DFT results

At the r²SCAN+rVV10 level, Ba5SnTe6 (C2/m) shows a Vzz(Sn) of -0.128 ×10²¹ V/m² and a Sn-site field-gradient asymmetry parameter of 0.25.
At the r2SCAN level, monoclinic La3Pt4Zn2 (C2/m, monoclinic) shows a n(La 5d) per atom summed over filled states of 2.2, a band center ε_5d − EF of occupied La states of -2.99 eV, a n(La 4f) per atom summed over filled states of 0.2, a band center ε_4f − EF of occupied La states of -2.44 eV, a n(Pt 5d) per atom summed over filled states of 9.1 and a band center ε_5d − EF of occupied Pt states of -3.29 eV.
According to r2SCAN, tetragonal Li4Ca5Pt4 (I4/m, tetragonal) has a first-neighbor distance r(Li–Pt) of 2.67 Å and a first-neighbor distance r(Ca–Pt) of 2.96 Å.
At the r2SCAN level, CdCr2Se3S (Imm2) shows a formation energy from the elements of -0.88 eV per atom.
At the r2SCAN level, triclinic Sn2GeF6 (P-1, triclinic) shows a ratio of bulk to shear moduli (K/G) of 1.72, a speed of sound (longitudinal) of 2.45 km s⁻¹, a transverse sound velocity of 1.40 km s⁻¹, a Debye velocity of 1.55 km s⁻¹, a characteristic Debye temperature Θ of 177 K and a κL,min of 0.43 W/(m K).
At the r²SCAN+U level, rhombohedral Mn2O3 (R-3, rhombohedral) shows a conduction-band effective mass of 4.10 m_0.
At the r2SCAN level, orthorhombic CaAg5In2 (Immm, orthorhombic) shows an ε2^inter(3 eV) of 6.0 and an ε2^inter(5 eV) of 3.8.
According to r2SCAN, orthorhombic Ca8Cu3In4N5 (Immm, orthorhombic) has an ε2^inter(3 eV) of 13 and an ε2^inter(5 eV) of 4.3.
At the r2SCAN level, orthorhombic Au3Ga (Cmcm, orthorhombic) shows a C_abs/V of a small sphere in water (400–700 nm) of 16 μm²/μm³ and a C_abs/V of a small sphere in water (700–1350 nm) of 2.8 μm²/μm³.
According to r²SCAN+rVV10, cubic K2LiEuCl6 (Fm-3m, cubic) has a formation energy from the elements of -2.27 eV per atom.
At the r2SCAN level, orthorhombic CsSrRhF6 (Imma, orthorhombic) shows a mean net atomic charge of Cs from Bader analysis of 0.94 e, a mean net atomic charge of Sr from Bader analysis of 1.73 e, a mean net atomic charge of Rh from Bader analysis of 1.67 e and a mean net atomic charge of F from Bader analysis of -0.72 e.
According to r2SCAN, hexagonal Sr2Mg6Al3 (P-62m, hexagonal) has a spectral extent of optical hyperbolicity of 0.00 eV and an average interband ε₂ between 800 and 2500 nm of 43.
According to r2SCAN, rhombohedral HfH2Te (R3m, rhombohedral) has a formation energy from the elements of -0.59 eV per atom.
According to r2SCAN, orthorhombic ZrTa2Ru2 (Cmcm, orthorhombic) has a C_abs/V of a small sphere in water (400–700 nm) of 9.0 μm²/μm³ and a C_abs/V of a small sphere in water (700–1350 nm) of 4.5 μm²/μm³.
According to r²SCAN+rVV10, K6H2I3Cl (C2/m) has a Cl quadrupolar coupling constant CQ (absolute value) of 3.56 MHz and a highest NQR transition frequency for Cl of 1.78 MHz.
According to r2SCAN, triclinic Cs2Li2GeO4 (P-1, triclinic) has a B0 of 40 GPa.
According to r2SCAN, rhombohedral Y2HfFe9 (R-3m, rhombohedral) has a DOS at EF with SOC of 0.60 per eV per atom and an E_coh (SOC) of 4.62 eV per atom.
At the r2SCAN level, tetragonal Pd2AgBi (P4/mmm, tetragonal) shows a worst-axis resistivity scaling figure of merit ρ0 × λ of 16.7 ×10⁻¹⁶ Ω m².
At the r2SCAN level, tetragonal CaCuAgSi2 (I-4m2, tetragonal) shows a formation energy from the elements of -0.33 eV per atom.
At the r²SCAN+U level, monoclinic CaLaFeTaO6 (Pc, monoclinic) shows a formation energy from the elements of -3.16 eV per atom.
Experimentally, C6H14Cl2FeNO5 (P-1) has a volume of 10.78 Å³/atom (100 K, diffraction). At the r²SCAN+rVV10 level, triclinic C6H14Cl2FeNO5 (P-1, triclinic) shows a V/N of 10.2 Å³ per atom.
At the r2SCAN level, orthorhombic SrNi2Ga3 (Cmcm, orthorhombic) shows a first-neighbor distance r(Ni–Ga) of 2.39 Å and a first-neighbor distance r(Sr–Ga) of 3.18 Å.
At the r²SCAN+U level, orthorhombic LaCoB3O7 (Cmme, orthorhombic) shows an avg. spin mag. moment per Co (own + induced) of 3 μ_B.
According to r2SCAN, orthorhombic LaBiF6 (Amm2, orthorhombic) has a mean net atomic charge of La from Bader analysis of 2.40 e, a mean net atomic charge of Bi from Bader analysis of 2.30 e and a mean net atomic charge of F from Bader analysis of -0.78 e.
At the r2SCAN level, Mg6Rh2Ag (P-3m1) shows a V/N of 17.2 Å³ per atom.
According to r²SCAN+U+rVV10 shifted to the HSE06 gap, Cs2CuVCl6 (P-3m1) has a refractive index for 589 nm light polarised normal to the c axis of 1.54 and a real part of the refractive index for E ∥ c at 589 nm of 2.10.
At the r²SCAN+U level, BaLa2TiO5 (Immm) shows a Vzz(Ba) of 12.0 ×10²¹ V/m², a Ba-site field-gradient asymmetry parameter of 0.03, a Ba quadrupolar coupling constant CQ (absolute value) of 68.3 MHz, a highest NQR transition frequency for Ba of 34.2 MHz, a Vzz(La) of -15.4 ×10²¹ V/m² and a La-site field-gradient asymmetry parameter of 0.24.
At the r2SCAN level, rhombohedral Ba2AgAu6Si (R-3m, rhombohedral) shows an unscreened free-carrier plasma energy ħω_p of 4.23 eV, an unscreened plasma energy (minimum over polarisation directions) of 2.86 eV, a Q_LSP (−ε′/ε″) at 633 nm of 0.33, a solar energy absorption of an opaque layer of 40 %, a visible transmittance T_vis at a film thickness of 10 nm of 35 % and a spectral extent of optical hyperbolicity of 0.00 eV.
According to r2SCAN, monoclinic La3Ag7Si4 (C2/m, monoclinic) has a n(La 5d) per atom summed over filled states of 2.3, a band center ε_5d − EF of occupied La states of -2.52 eV, a n(La 4f) per atom summed over filled states of 0.2, a band center ε_4f − EF of occupied La states of -1.91 eV, a n(Ag 4d) per atom summed over filled states of 9.7 and a band center ε_4d − EF of occupied Ag states of -5.15 eV.
At the r2SCAN level, cubic YB6 (Pm-3m, cubic) shows a Vzz(Y) of 0.00 ×10²¹ V/m², a Vzz(B) of -1.19 ×10²¹ V/m², a B-site field-gradient asymmetry parameter of 0.00, a B quadrupolar coupling constant CQ (absolute value) of 1.17 MHz and a highest NQR transition frequency for B of 0.585 MHz.
According to r²SCAN+U, monoclinic Cs2CrCl5·4H2O (C2/c, monoclinic) has a m*h,b of 12 m_0, a mh* (7° from c) of 15 m_0 and a hole eff. mass (7° from bc-plane normal) of 29 m_0.
At the r2SCAN level, AgIn12Bi3 (P4/mmm) shows a first-neighbor distance r(Ag–In) of 3.14 Å, a first-neighbor distance r(In–Bi) of 3.14 Å and a nearest-neighbour spacing d(In–In) of 3.14 Å.